Cu3Zn [Pm-3m]
functional: BEEF-vdW
density of states within about 0.4 eV of the Fermi level: 0.278 states/eV per atom

trigonal SnPdLa [P31m]
functional: r2SCAN meta-GGA
density of states within about 0.4 eV of the Fermi level: 0.368 states/eV per atom

hexagonal GaCuPdY3Mg3 [P-6], cadmium replacing copper (CdCu), Cd doping level: 16.7%
functional: r2SCAN meta-GGA
density of states within about 0.4 eV of the Fermi level: 0.670 states/eV per atom

hexagonal NbSc2B6 [P6/mmm], neutral niobium-on-scandium antisite (NbSc), calculated in a cell of 27 atoms
functional: TPSS
density of states within about 0.4 eV of the Fermi level: 0.118 states/eV per atom

Ti8Al2CN5 [P-3m1], O substituting for N (site 3 of 3), 20% O
functional: r2SCAN meta-GGA
density of states within about 0.4 eV of the Fermi level: 0.370 states/eV per atom

rhombohedral Ni5Pd2 [R-3m], cobalt replacing nickel (CoNi) (site 1 of 3), Co doping level: 5%
functional: r2SCAN meta-GGA
density of states within about 0.4 eV of the Fermi level: 1.078 states/eV per atom
spin polarisation near the Fermi level: -72.97 %
net spin moment of the cell: 18.45 μB
largest spin moment on one atom: 2.031 μB

hexagonal ZrHfAsP [P63mc], selenium replacing phosphorus (SeP), 1 of 8 replaced
functional: DFT (PBEsol)
density of states within about 0.4 eV of the Fermi level: 0.272 states/eV per atom

hexagonal Zn2Ir3La [P6/mmm], neutral iridium vacancy defect (VIr), calculated in a cell of 36 atoms
functional: DFT (PBEsol)
density of states within about 0.4 eV of the Fermi level: 0.767 states/eV per atom

hexagonal CuErSi [P63/mmc]
functional: HSE06 hybrid DFT
remark: doubtful: the cells may be in different spin or electronic states, so their differences needn't come from the stated change
density of states within about 0.4 eV of the Fermi level: 0.255 states/eV per atom
spin polarisation near the Fermi level: 21.86 %
largest spin moment on one atom: 3.030 μB
experiment: ordered moment 9.1 μB (for Er, neutron powder diffraction)

tetragonal MnSrSb2 [P4/nmm], cadmium replacing antimony (CdSb) (8-fold site), 1 of 16 replaced
functional: DFT (PBEsol)
remark: not the ground state
density of states within about 0.4 eV of the Fermi level: 0.744 states/eV per atom
spin polarisation near the Fermi level: -13.27 %
net spin moment of the cell: 27.77 μB
largest spin moment on one atom: 3.407 μB

tetragonal Cd2SSe [I41/amd], neutral cadmium self-interstitial (Cd_i), calculated in a cell of 32 atoms
functional: DFT (PBEsol)
density of states within about 0.4 eV of the Fermi level: 0.098 states/eV per atom

Sr2CoO2Cl2 [I4/mmm], Fe substituting for Co, 1 in 5
functional: r2SCAN+rVV10
remark: doubtful: the run may have ended in a false, metastable or unconverged electronic or spin state
density of states within about 0.4 eV of the Fermi level: 0.196 states/eV per atom
spin polarisation near the Fermi level: -72.11 %

A15 V3Au [Pm-3n], Ta substituting for Au, 1 in 8
functional: HSE06 hybrid DFT
density of states within about 0.4 eV of the Fermi level: 0.738 states/eV per atom

monoclinic Nb2Ti5 [C2/c]
functional: r2SCAN meta-GGA
density of states within about 0.4 eV of the Fermi level: 1.201 states/eV per atom

orthorhombic AuRhAg2 [Cmmm]
functional: AM05
density of states within about 0.4 eV of the Fermi level: 0.837 states/eV per atom
spin polarisation near the Fermi level: -18.53 %
largest spin moment on one atom: 0.517 μB

monoclinic Pt3Co5Ge4 [Pm]
functional: DFT (PBEsol)
density of states within about 0.4 eV of the Fermi level: 0.762 states/eV per atom
spin polarisation near the Fermi level: -36.18 %
largest spin moment on one atom: 0.960 μB

Cu4MnTe4 [I-42m], Bi substituting for Te, 1 in 16
functional: DFT (PBEsol)
density of states within about 0.4 eV of the Fermi level: 0.449 states/eV per atom
spin polarisation near the Fermi level: 26.60 %
net spin moment of the cell: 12.68 μB
largest spin moment on one atom: 3.588 μB

tetragonal Sn2La2Sr [P4/mbm]
functional: r2SCAN meta-GGA
density of states within about 0.4 eV of the Fermi level: 0.654 states/eV per atom

trigonal Zr3HfSb2P2 [P3m1], sulfur replacing phosphorus (SP) (next to 3 Hf and 3 Zr), 1 of 8 replaced
functional: HSE06 hybrid DFT
density of states within about 0.4 eV of the Fermi level: 0.213 states/eV per atom

tetragonal Pd4La2Ge3Si [P-4m2]
functional: HISS
density of states within about 0.4 eV of the Fermi level: 0.379 states/eV per atom

hexagonal GaAuSc [P-6m2]
functional: r2SCAN+SOC
density of states within about 0.4 eV of the Fermi level: 0.440 states/eV per atom

D019 Ir3W [P63/mmc]
functional: HISS+SOC
density of states within about 0.4 eV of the Fermi level: 0.445 states/eV per atom

trigonal SnPd2Se3 [P-3m1]
functional: r2SCAN+SOC
density of states within about 0.4 eV of the Fermi level: 0.487 states/eV per atom

cubic CoTi2 [Fd-3m], niobium replacing titanium (NbTi) (6-fold site), 1 of 16 replaced
functional: DFT-LDA
density of states within about 0.4 eV of the Fermi level: 1.289 states/eV per atom